Simulation summary

crystal, symmetry, case, experimental value, method, remark, result
HgU2O7, R3m, -, -, r2SCAN+D4, -, cell volume per atom 12.8 Å³/atom
lead bromide chloride (PbBrCl), P3m1, -, -, rev-vdW-DF2, -, formation enthalpy -1.08 eV atom⁻¹
Nb2IrPtSn2, R3m, -, -, DFT (LDA), -, formation enthalpy -0.44 eV atom⁻¹
SrCaBe4Si4, P4/mmm, -, -, DFT-r2SCAN, -, crystal density 2.92 g cm⁻³; ΔE vs. competing phases 51 meV per atom; E_coh per atom 4.00 eV atom⁻¹; N(EF) 0.18 per eV per atom
Sr2(CO3)(SO3), Pm, -, -, DFT-r2SCAN, -, total magnetic moment per atom 0.00 μ_B/atom
indium(II) selenide (InSe), I-42d, -, "InSe (rhombohedral, R3m): formation enthalpy -118 kJ/mol (298 K)", DFT-r2SCAN, -, formation enthalpy -0.52 eV atom⁻¹
alpha-germanium(II) selenide, Pnma, -, refractive index 4.25 (at 589 nm), "r2SCAN, of the electrons alone", -, birefringence 0.208; index of refraction (n) 3.784
BaNb2O5, I41/amd, -, -, DFT-PBEsol, -, crystal density 6.62 g cm⁻³; N(EF) 0.27 per eV per atom
LiCa2OsH6, Fm-3m, -, -, DFT-r2SCAN, -, crystal density 4.70 g cm⁻³; ΔE vs. competing phases 107 meV per atom; E_coh per atom 3.32 eV atom⁻¹; N(EF) 0.26 per eV per atom
CaSnN2, R-3m, "temperature: 300, carriers: holes, doping: 19", -, strained cells' stresses (r2SCAN+rVV10), -, AMSET input longitudinal modulus 304 GPa
Zr2CBr2 MXene, -, -, -, r2SCAN+rVV10, -, crystal density 5.87 g cm⁻³; ΔE vs. competing phases -105 meV per atom; E_coh per atom 5.99 eV atom⁻¹; N(EF) 0.23 per eV per atom
RbAuH2, I4/mcm, -, -, DFT-r2SCAN, -, formation enthalpy -0.31 eV atom⁻¹
CsHg(CO3)F, P-6, -, -, DFT-HSE06, -, computed energy gap 3.54 eV
Li2MgCd2Ga, Pmma, -, -, DFT-PBEsol, -, formation enthalpy -0.22 eV atom⁻¹
MgGe2As2S2, P-3m1, -, -, DFT-HSE06, -, computed energy gap 1.69 eV
LuIr2Ge2, I4/mmm, -, -, DFT-r2SCAN, -, solar absorptance of a flat surface 48 %; Q_LSP (−ε′/ε″) at 633 nm 0.00; R at 633 nm 50 %; daylight transmittance at a film thickness of 10 nm 32 %; polarised reflectance contrast ΔR at 633 nm 7 points; second-largest principal plasma energy ħω_p as a fraction of the largest 0.67
Be(N3)Cl, Pnma, -, -, r2SCAN+rVV10, -, static k value 4.5
Zr2SnO5, P21/c, "gap: G0W0, wavelength: 589, thickness: 500", -, "r2SCAN with independent particles and G0W0's gap, where absorption reaches 1 per μm", "by direct transitions alone, 0.21 eV above the indirect gap", E(α = 1 μm⁻¹) 3.84 eV
CsAuSe2, C2/c, -, -, DFT-HSE06, -, computed direct band gap 1.72 eV
Rb2Th2P3F, R-3m, -, -, "an optimally tuned hybrid (PBE-based, with a spin-orbit correction)", -, computed lowest direct band gap minus fundamental band gap from the optimally tuned hybrid 0.00 eV
Ba2ZnN2, I4/mmm, -, volume 22.51 Å³/atom (diffraction), r2SCAN+rVV10, -, cell volume per atom 22.1 Å³/atom
Zr2Ni2Sn, P4/mbm, -, -, DFT-r2SCAN, -, current spin polarization (I_maj − I_min)/(I_maj + I_min) 0.0 %; minimum plasma energy ħω_p over all directions 2.43 eV; largest principal plasma frequency 5.34 eV; ρλ figure of merit 16.7 10⁻¹⁶ Ω m²; ρ × λ (best axis) 8.1 10⁻¹⁶ Ω m²; ρ × λ (worst-case axis) 36.1 10⁻¹⁶ Ω m²
Al2O2(O2), C2/m, -, Al2O2(O2) (Pnma): volume 9.87 Å³/atom (diffraction), DFT-HSE06, -, cell volume per atom 9.4 Å³/atom
RbCu3Cl4, R32, -, -, r2SCAN+rVV10, -, crystal density 3.88 g cm⁻³; E_coh per atom 3.32 eV atom⁻¹